First-principles data

tetragonal triuranium silicide
functional: RPBE
lattice constant a: 6.045 Å
lattice constant c: 8.566 Å
experiment: a = 6.017, c = 8.679 Å (body-centered tetragonal, X-ray diffraction)

Ruddlesden-Popper Ba3Zr2S7 (space group P4_2/mnm, no. 136)
functional: rev-vdW-DF2
lattice constant a: 7.093 Å
lattice constant c: 25.270 Å
experiment: a = 7.056, c = 25.371 Å (153 K, diffraction)

orthorhombic CaAl2Si2O7(OH)2·H2O (space group Cmcm, no. 63)
functional: vdW-DF2
lattice constant a: 5.950 Å
lattice constant b: 8.992 Å
lattice constant c: 13.384 Å
experiment: a = 5.854, b = 8.797, c = 13.139 Å (diffraction, on the paper's own axes)

marcasite-type iron diselenide
functional: revPBE+D3
lattice constant a: 4.719 Å
lattice constant b: 5.694 Å
lattice constant c: 3.540 Å
experiment: a = 4.8, b = 5.782, c = 3.583 Å (diffraction, on the paper's own axes)

grossite monocalcium dialuminate
functional: GGA-PBEsol
lattice constant a: 12.891 Å
lattice constant b: 8.908 Å
lattice constant c: 5.441 Å
experiment: a = 12.894, b = 8.89, c = 5.449 Å (powder, X-ray diffraction, on the paper's own axes)

scheelite-type strontium molybdate(VI) (space group I4_1/a, no. 88)
functional: B3LYP
lattice constant a: 5.472 Å
lattice constant c: 12.189 Å
experiment: a = 5.394, c = 12.019 Å (scheelite, laboratory powder x-ray diffraction)

α-CdSO4 (space group Pmn21)
functional: vdW-DF2
lattice constant a: 6.702 Å
lattice constant b: 4.842 Å
lattice constant c: 4.884 Å
experiment: a = 6.558, b = 4.698, c = 4.719 Å (diffraction, on the paper's own axes)

CaTaO2N (space group Pmc21)
functional: vdW-DF-cx
lattice constant a: 7.776 Å
lattice constant b: 5.541 Å
lattice constant c: 5.657 Å

Heusler Ni2HfAl
functional: revTPSS
lattice constant a: 6.017 Å
experiment: a = 6.081 Å (Cu2MnAl type)

monoclinic rhodium monosilicide (RhSi) (space group P2_1/c, no. 14)
functional: revTPSS
lattice constant a: 4.585 Å
lattice constant b: 4.594 Å
lattice constant c: 5.491 Å
cell angle β: 117.19 degrees
experiment: a = 4.588, b = 4.568, c = 5.535 Å (on the paper's own axes)

Heusler Ni2TiGa (space group Fm-3m, no. 225)
functional: r²SCAN+D3
lattice constant a: 5.800 Å
experiment: a = 5.88 Å (diffraction)

Pd2HfGa (space group Fm-3m)
functional: GGA-PBE
lattice constant a: 6.432 Å

hexagonal lead hexaferrite (PbFe12O19) (space group P6_3/mmc, no. 194)
functional: DFT-LDA
lattice constant a: 5.472 Å
lattice constant c: 21.881 Å
experiment: a = 5.889, c = 23.11 Å (magnetoplumbite)

AlB2-type HfB2 (space group P6/mmm)
functional: HSE06 hybrid DFT
lattice constant a: 3.136 Å
lattice constant c: 3.455 Å
experiment: a = 3.141 Å (hexagonal)

beta-ruthenium tetraphosphide (space group P-1, no. 2)
functional: PBE0
lattice constant a: 4.704 Å
lattice constant b: 7.139 Å
lattice constant c: 7.507 Å
cell angle α: 111.17 degrees
cell angle β: 90.37 degrees
cell angle γ: 100.41 degrees
experiment: a = 4.713 Å (diffraction, on the paper's own axes)

Sn2Ta2O7 (space group Fd-3m)
functional: r²SCAN+D3
lattice constant a: 10.603 Å
experiment: a = 10.47 Å (diffraction)

red bronze KMo3O9
functional: BEEF-vdW
lattice constant a: 15.368 Å
lattice constant b: 7.687 Å
lattice constant c: 6.521 Å
cell angle β: 93.15 degrees

In4Se3 (space group Pnnm)
functional: rVV10
lattice constant a: 12.591 Å
lattice constant b: 15.584 Å
lattice constant c: 4.206 Å
experiment: a = 12.308 Å (single crystal, single-crystal X-ray diffraction, on the paper's own axes)

hexagonal bismuth tellurium chloride (BiTeCl) (space group P6_3mc, no. 186)
functional: optB86b-vdW
lattice constant a: 4.258 Å
lattice constant c: 12.599 Å
experiment: a = 4.245, c = 12.399 Å (hexagonal layered low-pressure phase, single crystal, single-crystal XRD)

pyrite-type RhSe2 (space group Pa-3)
functional: HSEsol
lattice constant a: 5.943 Å
experiment: a = 6.002 Å (pyrite, 66.7 at.% Se, X-ray powder diffraction)

trigonal Zn3In2S6 (space group P3m1, no. 156)
functional: GGA-PBEsol
lattice constant a: 3.848 Å
lattice constant c: 18.100 Å
experiment: a = 3.87, c = 18.9 Å (diffraction)

monoclinic tungsten(IV) oxide (space group P2_1/c, no. 14)
functional: HSE06 hybrid DFT
lattice constant a: 5.541 Å
lattice constant b: 4.910 Å
lattice constant c: 5.664 Å
cell angle β: 121.05 degrees
experiment: a = 4.86, c = 2.77 Å (distorted rutile, rutile-type subcell of distorted form, on the paper's own axes)

tetragonal bismuth(III) oxybromide
functional: HSE06 hybrid DFT
lattice constant a: 3.908 Å
lattice constant c: 9.011 Å
experiment: a = 3.926, c = 8.103 Å (PbFCl type, 298 K)

CoBr2 (space group P-3m1)
functional: rev-vdW-DF2
lattice constant a: 3.692 Å
lattice constant c: 6.002 Å
experiment: a = 3.728 Å (CdI2 type)

trigonal Ba3Bi2TeO9 (space group P-3c1, no. 165)
functional: LAK
lattice constant a: 6.275 Å
lattice constant c: 14.978 Å
experiment: a = 6.183, c = 14.864 Å (diffraction)

erlichmanite (osmium(IV) sulfide)
functional: r²SCAN0
lattice constant a: 5.599 Å
experiment: a = 5.65 Å (pyrite type (C2))

La3Se4 (space group I-43d)
functional: rev-vdW-DF2
lattice constant a: 9.036 Å
experiment: a = 9.06 Å (diffraction)

Cu (space group Fm-3m)
functional: r²SCAN0
lattice constant a: 3.596 Å
experiment: a = 3.61 Å (fcc, 298 K)

tetragonal sodium tetrahydridoborate (space group P4_2/nmc, no. 137)
functional: r2SCAN meta-GGA
lattice constant a: 4.283 Å
lattice constant c: 5.791 Å
experiment: a = 4.332 Å (low-temperature tetragonal, below 190 K, X-ray diffraction)

tetragonal InPS4 (space group I-4, no. 82)
functional: GGA-PBE
lattice constant a: 5.860 Å
lattice constant c: 9.147 Å
experiment: a = 5.59 Å (tetragonal)

oldhamite (calcium monosulfide)
functional: B3LYP
lattice constant a: 5.756 Å
experiment: a = 5.686 Å (face-centred cubic)

tetragonal Cd12Ge17B8O58 (space group P-4, no. 81)
functional: PBE0
lattice constant a: 14.977 Å
lattice constant c: 4.713 Å
experiment: a = 14.928, c = 4.697 Å (293 K, diffraction)